r2SCAN meta-GGA predicts that tetragonal FeNiRh₂ [P4/mmm] has an atomic volume of 13 Å3/atom.
r2SCAN+rVV10 gives NbTeBr3 [P2/c] an atomic volume of 30 Å3/atom.
r2SCAN meta-GGA predicts that RbKIn2O2 [Cm] has an atomic volume of 24 Å3/atom.
r2SCAN+rVV10 gives monoclinic C₂HAg₂ClN₂S₂ [P2₁/c] an atomic volume of 16 Å3/atom. Experiment gives C2HAg2ClN2S2 (P21/c) a volume of 17.07 Å³/atom (291 K, diffraction).
r2SCAN+U gives MnO2 [I4/m] an atomic volume of 11 Å3/atom. When it is measured, the volume is 11.43 Å³/atom (diffraction).
r2SCAN meta-GGA gives monoclinic Na₂In₂S₃ [C2/m] an atomic volume of 25 Å3/atom.
r2SCAN meta-GGA predicts that monoclinic Ti₂V₃Si₄ [P2₁/c] has an atomic volume of 14 Å3/atom.
r2SCAN meta-GGA gives orthorhombic CaRuAl₄ [Pmma] an atomic volume of 19 Å3/atom.
r2SCAN meta-GGA predicts that orthorhombic Hf₃Ag₂In₃ [Immm] has an atomic volume of 20 Å3/atom.
r2SCAN meta-GGA gives orthorhombic CmRhIr [Imma] an atomic volume of 18 Å3/atom.
r2SCAN+rVV10 predicts that orthorhombic Pb₂O₃ [Cmcm] has an atomic volume of 15 Å3/atom. In the lab, Pb2O3 (P21/c) shows a volume of 15.28 Å³/atom (diffraction).
r2SCAN meta-GGA gives monoclinic CaAuZn₁₁ [C2/m] an atomic volume of 16 Å3/atom.
r2SCAN+U predicts that monoclinic Ag₂Co₂GeO₆ [C2/m] has an atomic volume of 11 Å3/atom.
r2SCAN meta-GGA predicts that hexagonal YNb₆Sn₆ [P6/mmm] has an atomic volume of 21 Å3/atom. Measurements on YNb6Sn6 (P6/mmm) find a volume of 20.92 Å³/atom (293 K, diffraction).
r2SCAN+rVV10 predicts that C10H6Br4Cl2CuN2 [C2/c] has an atomic volume of 15 Å3/atom.
r2SCAN meta-GGA predicts that tetragonal Y₂NiPd₃Ga₄ [P4̄m2] has an atomic volume of 18 Å3/atom.
r2SCAN meta-GGA gives cubic LiCu₃ZrSe₄ [P4̄3m] an atomic volume of 22 Å3/atom.
r2SCAN+rVV10 gives monoclinic HgCd₂In₂Br₆ [P2/m] an atomic volume of 29 Å3/atom.
r2SCAN+rVV10 gives tetragonal Rb₃TlBr₄ [I4/mmm] an atomic volume of 39 Å3/atom.
r2SCAN meta-GGA predicts that orthorhombic MoCr₃B₄ [Imm2] has an atomic volume of 9 Å3/atom.
r2SCAN+rVV10 gives monoclinic CaGeBr₄ [C2/m] an atomic volume of 31 Å3/atom.
r2SCAN meta-GGA gives orthorhombic NdNiAl₄ [Cmcm] an atomic volume of 18 Å3/atom.
r2SCAN+rVV10 gives orthorhombic RbYSnS₃ [Pnma] an atomic volume of 30 Å3/atom.
r2SCAN meta-GGA predicts that tetragonal Pd₁₂In₃Bi [P4/mmm] has an atomic volume of 16 Å3/atom.